Computed values

We ran PBE+U on KBe3CoF9 in P-6c2 and found that its largest single-site spin moment (m_max) is 2.820 μB.
When Ge3Si3N8 in Imm2, #44 ((001) in-plane biaxial strain of +1%) is calculated with GLLB-SC, the conduction-band effective mass is 0.39 mₑ.
When MgHgSeTe in P3m1 is calculated with PBEsol, the enthalpy of formation is -0.53 eV atom⁻¹.
We ran GFN1-xTB (tight binding) on indium gallium nitride (InGa2N3) in Cm, #8 ((100) in-plane biaxial strain of -1%) and found that its atomic volume is 14.0 Å³ per atom.
When ZnWO4 in P2/c (+1.5% uniaxial strain along [100]) is calculated with HSE06@PBE, the computed VBM–CBM gap is 4.75 eV.
We ran PBE on WC-type MoC ([0001] axis strained uniaxially by +1%) and found that its a-axis length is 2.911 Å, its cell parameter along the c axis is 2.856 Å, its theoretical density is 8.551 g/cm3, its nearest-neighbor distance averaged over all atoms is 2.206 Å, its shortest C nearest-neighbour distance is 2.206 Å and its longest C–neighbour distance in the first coordination sphere is 2.206 Å. Measurements on unstrained MoC (WC type, P-6m2) find a = 2.898, c = 2.809 Å (298 K). Measurements on unstrained MoC (γ, hexagonal, P-6m2) find a density of 8.7 g/cm³.
We ran PET-MAD-S 1.6 (machine-learned potential) on Ti2CO2 in I-4m2 and found that its atomic volume is 12.7 Å³ per atom.
We ran PBE on lithium silver phosphide (Li2AgP) in P63/mmc, #194 and found that its lowest q = 0 optical phonon frequency ν_opt (minus sign if imaginary) is 33.34 1/cm.
We ran WC on SnSi5 in P21/m (+2% biaxial strain in the (001) plane, other dimensions held) (remark: doubtful: the gap is so narrow that the bands may be inverted) and found that its hole effective mass (harmonic mean over directions) is 0.228 mₑ.
We ran SevenNet-0 (machine-learned potential) on a nanosheet of bismuth sulfide (Bi2S3) (biaxial in-plane strain ε = +3.6%) (remark: without LO-TO splitting) and found that its ω_max(Γ) is 229 1/cm.
We ran PBE on TaNbO5 in Pm (+1% biaxial strain in the (010) plane) and found that its strain energy Es is 3.880 meV/atom and its average of the two in-plane principal stresses (tension taken as positive) is 4.493 GPa.
When W4Ti intermetallic in R-3m, #166 is calculated with PET-OMat-S (machine-learned potential), the atomic volume is 16.1 Å³ per atom.
We ran PBE on Cd3SSe2 in Cc, #9 and found that its atomic volume is 28.5 Å³ per atom.
We ran PBEsol on Cd4Hg2SeS5 in P3m1, #156 and found that its enthalpy of formation is -0.48 eV atom⁻¹.
When zirconium cobalt bismuth antimonide (Zr2Co2BiSb) in R3m, #160 is calculated with PBE, the modulus of rigidity (Hill average) is 70.14 GPa, the isotropic Young's modulus in the Voigt–Reuss–Hill (VRH) scheme is 177.7 GPa, the elastic stiffness coefficient c11 is 216.9 GPa, the elastic stiffness coefficient c12 is 77.33 GPa and the elastic stiffness coefficient c13 is 87.84 GPa.
When Zn2NCl in P3m1, #156 is calculated with LDA, the K0 is 68 GPa.
We ran PBE on Sc2MgCdIn2O8 in Pm, #6 and found that its conduction-band effective mass is 0.35 mₑ.
When sodium hydride (NaH) in Fm-3m, #225 ((001) in-plane biaxial strain of +1%) is calculated with SCAN, the atomic volume is 13.9 Å³ per atom. Measurements on unstrained NaH (Fm-3m) find a volume of 14.53 Å³/atom (diffraction).
We ran RPBE on fluorite-type CoSi2 in Fm-3m, #225 and found that its DOS near EF (about ±0.2 eV) is 0.364 states/eV per atom and its mean magnitude of the group velocity on the Fermi surface is 7.171 10⁵ m/s.
When a nanosheet of NbSSe is calculated with GFN1-xTB (tight binding), the DOS near EF (about ±0.2 eV) is 1.535 states/eV per atom.
We ran PBE on Ta5V2Fe6 intermetallic in R-3m, #166 and found that its enthalpy of formation is -0.16 eV atom⁻¹.
We ran PBEsol on gold aluminum zirconium oxide (AuAlZr2O6) in Pmm2, #25 and found that its conduction-band effective mass is 0.65 mₑ.
When WTeO6 in P4/mmm, #123 (at p = 10 GPa) is calculated with SevenNet-0 (machine-learned potential), the atomic volume is 13.5 Å³ per atom.
When AgBiSeTe in R3m is calculated with MACE-MPA-0 (machine-learned potential), the enthalpy of formation is -0.15 eV atom⁻¹.